Computed values

Q: What does r2SCAN give for ZrSc₂Ti₃Sn₃ intermetallic (Amm2, no. 38)?
A: The ΔEf is -0.5 eV/atom.

Q: What does r2SCAN give for CdZrSi2O7 (C2)?
A: The cell length a is 6.819 Å, the cell length b is 8.631 Å, the lattice constant c is 4.737 Å, the density is 4.537 g/cm3, the average nearest-neighbor distance is 1.721 Å and the interaxial angle β in the conventional cell is 102.5 degrees.

Task: estimate the r2SCAN result for AgCS₃ (R3̄c, no. 167).
Answer: atomic volume 19 Å3/atom

Task: estimate the PET-OMat-S (machine-learned potential) result for Zn₆SSe₂Te₃ (Pm, no. 6) (remark: without LO-TO splitting).
Answer: top zone-centre optical mode 269 1/cm

Q: What does r2SCAN give for gold chromium oxide (Au₂Cr₂O₇) (C2/m, no. 12)?
A: The atomic volume is 15 Å3/atom.

Q: What does HSE06+D3(BJ) give for SnTeSe (P3m1, no. 156) (remark: doubtful: it includes the strain energy of another functional's geometry)?
A: The ΔEf is -0.3 eV/atom.

Task: estimate the PBEsol result for In₅AlAs₄Sb₂ (Pmm2, no. 25) (under +3.6% shear between [010] and [100]).
Answer: calculated bandgap energy 0.0 eV

Task: estimate the r2SCAN result for Ga₂InPAs₂ (P3m1, no. 156) (ε_biax = +3% in the (0001) plane, all other strains zero).
Answer: calculated minimum direct energy gap 0.311 eV

Q: What does DD-r2SCANH give for N (Immm, no. 71) (P = 1.5 GPa)?
A: The calculated minimum direct energy gap is 13.96 eV.
When N2 (Pa-3) is measured, the optical gap is 8.5 eV (film, 6 K, VUV absorption).

Q: What does GW (G0W0 from PBEsol) give for ordered ZnSi₀.₂₅Ge₀.₇₅O₃ (Cm, no. 8) (ε_biax = +3% in the (010) plane, all other strains zero)?
A: The calculated minimum direct energy gap is 5.383 eV.

Q: What does PET-OMat-S (machine-learned potential) give for CaMg₂CdTe₃Se (Cmcm, no. 63)?
A: The isotropic shear modulus μ (Hill approximation) is 25.24 GPa, the E_VRH is 63.78 GPa, the max. Γ phonon freq. (computed cell) is 247.0 1/cm, the relative energy E_rel (reference: Immm ordering) is 0.619 meV atom⁻¹, the isotropic Poisson ratio (VRH) is 0.263 and the vL (polycrystal) is 3.966 km s⁻¹.

Q: What does r2SCAN give for SbAl4PAs4 (R3m)?
A: The ΔEf is -0.4 eV/atom.

Q: What does LDA give for nickel oxide (NiO₂) (Fm3̄m, no. 225) (remark: doubtful: it includes the strain energy of another functional's geometry)?
A: The relative energy E_rel (reference: P3̄m1 structure) is 411.8 meV atom⁻¹.

Task: estimate the r2SCAN result for TiAgAl intermetallic (P6₃/mmc, no. 194).
Answer: DOS near EF (about ±0.2 eV) 0.905 states/eV per atom, isotropic shear modulus μ (Hill approximation) 59.55 GPa, E_VRH 153.5 GPa, single-crystal elastic constant C11 226.6 GPa, single-crystal elastic constant C12 87.97 GPa and single-crystal elastic constant C13 75.08 GPa

Q: What does rVV10 give for C4H4N8O2 (P21/c) (+2.4% uniaxial strain along [001], other dimensions held)?
A: The hole effective mass (harmonic mean over directions) is 3.439 mₑ.

Q: What does MVS give for titanium sulfide (TiS₂) (P6₃mc, no. 186)?
A: The hole effective mass (harmonic mean over directions) is 0.231 mₑ.

Q: What does BLYP give for zirconium tantalum carbide (Zr₂Ta₂C₃) (C2/m, no. 12)?
A: The DOS near EF (about ±0.2 eV) is 0.321 states/eV per atom.

Task: estimate the PBEsol result for ZrNbZn₆ intermetallic (Amm2, no. 38).
Answer: ΔEf -0.2 eV/atom

Q: What does r2SCAN give for TiPt₃Au₂ intermetallic (Cmmm, no. 65)?
A: The atomic volume is 16 Å3/atom.

Task: estimate the B3LYP result for chalcopyrite CdGeAs₂ (remark: doubtful: the run may have ended in a false, metastable or unconverged electronic or spin state).
Answer: calculated bandgap energy 0.2 eV
As measured, it has a band gap of 0.57 eV.

Task: estimate the HSE06+D3(BJ) result for C₃S₂ (Cmce, no. 64).
Answer: calculated minimum direct energy gap 2.605 eV

Q: What does HSE06 give for NiPd₂Sn₄ intermetallic (Cm, no. 8) (-4.5% isotropic strain within the (010) plane)?
A: The calculated bandgap energy is 0.0 eV.

Task: estimate the MVS result for Mn3Ga (Pm-3m).
Answer: DOS near EF (about ±0.2 eV) 0.883 states/eV per atom, mean carrier speed at the Fermi energy 2.425 10⁵ m/s, spin polarization around the Fermi energy -68.82 % and maximum atom-resolved spin moment 3.447 μ_B
Experimentally, Mn3Ga (D0_22, I4/mmm) has an ordered moment of 3.29 μB (for Mn, 2b site, total magnitude, tilted 21 deg from c-axis, neutron diffraction).

Q: What does WC give for MnNi6Ga (P4/mmm) (remark: doubtful: it includes the strain energy of another functional's geometry)?
A: The ΔEf is -0.2 eV/atom.